monoclinic CuScSeS in C2/m by r2SCAN meta-GGA -> incompressibility 67 GPa
orthorhombic Fe7Ni5 in Cmmm, (010) surface plane by r2SCAN meta-GGA -> surface energy σ 2.52 J/m²
orthorhombic BaBe2Si2O7 in Pmn2_1 by HSE06 hybrid DFT -> calculated Eg (direct) 7.98 eV
rhombohedral LaFe12B6 in R-3m by r2SCAN meta-GGA -> calculated band-gap energy 0.00 eV
tetragonal Cd2MnTe3 in I-4m2 by HSE06 hybrid DFT -> calculated band-gap energy 2.15 eV
Ti2SnC MAX phase, (10-12) surface plane by r2SCAN meta-GGA -> surface energy σ 1.83 J/m²
tetragonal KNb4O5F in P4/mmm by r2SCAN meta-GGA -> elastic shear modulus 97 GPa, elastic modulus 241 GPa
orthorhombic HfTe5 in Cmcm by vdW-DF3-opt2 -> V/N 33.0 Å3/atom [observed: volume 32.95 Å³/atom (diffraction)]